First-principles data

[OFR2] Y3PdNiCuAl3 [P3]: average DOS within approximately ±0.4 eV of the Fermi level = 0.688 states/eV per atom
[DFT-LDA] Pt4Cu5Ge [P-1], (100) facet, 8.5 Å film: average DOS within approximately ±0.2 eV of the Fermi level = 0.396 states/eV per atom
[HSE06 hybrid DFT] KCuHfS3 [Cmcm], Ti-on-Hf substitution, 1 in 6: calculated widest DOS gap near the Fermi level EF = 1.277 eV, calculated E_LUMO − E_HOMO = 1.277 eV; vs observed: KCuHfS3 (Cmcm): optical gap 1.7 eV (roughly, at an unstated temperature, by diffuse reflectance, on a powder)
[r2SCAN meta-GGA] Hf2CuSi4 [Cmcm], (001) facet, 9.1 Å film (remark: doubtful: it includes the strain energy of another functional's geometry): specific surface energy = 1.93 J m-2
[DFT-LDA] SrO3 [Aea2], (100) surface, 17.6 Å film: calculated band-gap energy = 2.21 eV
[PET-MAD-S 1.6 (machine-learned potential)] KBaBi [P6_3/mmc]: B0 = 21 GPa
[DFT (PBEsol)] SrMgZn2 [R-3m], (11-20) facet, 6.9 Å film: nearest-neighbor distance averaged over all atoms = 2.815 Å, extent of the slab's atomic coordinates along the surface normal = 4.837 Å, separation of the closest pair of atoms = 2.645 Å
[SCAN+rVV10] Rh3CuAl4 [Pmmm]: average DOS within approximately ±0.4 eV of the Fermi level = 0.343 states/eV per atom
[DFT (PBEsol)] TiW2NbO8 [Cmm2]: E_form = -2.40 eV atom⁻¹
[PBEsol+SOC] PrTeCl [P4/nmm], (100) facet, 6.6 Å film: specific surface energy = 0.45 J m-2
[DD-RSH-CAM] ScIn2Ga3N6 [P3m1], C-on-N substitution (next to 3 Ga and 1 Sc), 1 in 24: calculated widest DOS gap near the Fermi level EF = 1.504 eV, calculated E_LUMO − E_HOMO = 1.504 eV, total spin moment per cell = 1 μ_B, largest on-site spin moment = 0.535 μ_B
[DFT-LDA] C15 TiCr2, Hf-on-Ti substitution, 1 in 8: average DOS within approximately ±0.4 eV of the Fermi level = 0.676 states/eV per atom